DFT results

TaW4Sb (I4/mmm) by r²SCAN → calculated density 14.86 g cm⁻³, energy above the lowest-energy combination of other phases 113 meV/atom, cohesive energy per atom 7.03 eV per atom, N(E$_F$) 0.36 per eV per atom
Cr$_3$Lu$_2$O$_{12}$ (#70), silver interstitial by r²SCAN → lattice volume expansion due to a single silver interstitial 3.3 Å³, M$_{tot}$(host cell + one Ag atom) − M$_{tot}$(host cell) 0.86 μ_B
Al$_5$GeZr$_2$ (#65), (100)-oriented surface by GGA-PBEsol → surface formation energy 1.74 J/m2
BaCdH$_4$ (#62) by r²SCAN → calculated density 4.56 g cm⁻³, energy above the lowest-energy combination of other phases -8 meV/atom, cohesive energy per atom 2.41 eV per atom
La$_7$Ni$_{16}$ (#121) by GGA-PBEsol → bulk modulus B$_0$ 112 GPa
ScTi2Mo2Tc2 (R-3m), (01-12) surface by r²SCAN → surface formation energy 2.51 J/m2
Ba$_3$Hf$_2$NbO$_{12}$Ta (#8) by HSE06 (on a learned potential's structures, which DFT didn't relax again where its forces were small, with any size correction from that potential's own relaxations, and in HSE06's lattice) (remark: here with no correction for the supercell's size) → lowest barrier to long-range interstitial Cu migration with the HSE06 hybrid functional 0.35 eV
Ho$_2$Sc$_3$Se$_6$ (#12) by r²SCAN → calculated density 6.11 g cm⁻³, energy above the lowest-energy combination of other phases 0 meV/atom, N(E$_F$) 0.45 per eV per atom
Ca2AuSi3 (P6/mmm) by r²SCAN → volume 21.2 A^3/atom
AsFe$_9$Ge$_2$ (#194) by r²SCAN → G 53 GPa, Young's modulus 140 GPa
magnesium silicon arsenide (#33) by LAK → formation enthalpy -0.37 eV per atom
Nb2CrBC2 (Cmcm) by r²SCAN → bulk modulus B$_0$ 288 GPa
In$_5$Rh$_3$SiTe (#42), (100)-oriented surface by r²SCAN → adsorption energy of intact CO$_2$ (r²SCAN) -0.26 eV
calciotantite (CaO$_{11}$Ta$_4$) by r²SCAN → volume 12.9 A^3/atom; vs lab value: volume 12.84 Å³/atom (diffraction)
TaPt3 (P21/m) by r²SCAN → calculated density 20.40 g cm⁻³, energy above the lowest-energy combination of other phases -78 meV/atom, cohesive energy per atom 7.02 eV per atom, N(E$_F$) 0.32 per eV per atom
Ga$_3$Ni$_4$Sb (#146) by r2SCAN+rVV10 → bulk modulus B$_0$ 143 GPa
Ni$_6$PbPt$_{24}$Tl (#123) by r²SCAN → calculated density 18.76 g cm⁻³, energy above the lowest-energy combination of other phases 46 meV/atom, cohesive energy per atom 5.35 eV per atom, N(E$_F$) 0.94 per eV per atom
K$_2$O$_5$Th$_2$ (#12) by r²SCAN → volume 20.9 A^3/atom
GeSb$_7$ (#6) by r²SCAN → bulk modulus B$_0$ 31 GPa
Co$_3$N$_4$V (#215), neutral nitrogen vacancy by r²SCAN → total magnetic moment difference (cell with one vacancy minus perfect cell) 0.82 μ_B
O$_6$P$_2$Ru (#15) by r2SCAN+rVV10 → formation enthalpy -1.86 eV per atom
AcPd$_5$Si (#123) by r²SCAN → formation enthalpy -0.69 eV per atom
KHf4Nb2N9 (Cmcm), (001) surface by r²SCAN (remark: may be polar) → surface formation energy 0.71 J/m2
ordered Bi$_2$Te$_{2.5}$S$_{0.5}$ (#8) by vdW-DF-cx → calculated density 7.66 g cm⁻³, energy above the lowest-energy combination of other phases 26 meV/atom
La$_{11}$Se (#129) by r2SCAN+rVV10 → volume 37.7 A^3/atom
ordered Mg$_{0.8}$Zn$_{0.2}$O (#15) by HSE → net spin moment 0.00 Bohr magnetons per atom
La4CuSb4 (P-4m2) by r²SCAN → calculated density 6.42 g cm⁻³, cohesive energy per atom 4.61 eV per atom, N(E$_F$) 0.28 per eV per atom
NbGe2 (Cmcm) by r²SCAN → formation enthalpy -0.18 eV per atom; vs lab value: NbGe2 (P6222): formation enthalpy -20.8 kcal/mol (298 K)
BiO$_7$VW (#2) by r2SCAN+rVV10 → volume 12.7 A^3/atom
Ca9Si4O16(O2) (P21), (100) surface by r²SCAN → surface formation energy 0.85 J/m2
ordered LiCaSb$_{0.75}$As$_{0.25}$ (#6) by r2SCAN+rVV10 → volume 23.3 A^3/atom
As$_2$SnSr (#15) by r2SCANh → computed band gap 1.37 eV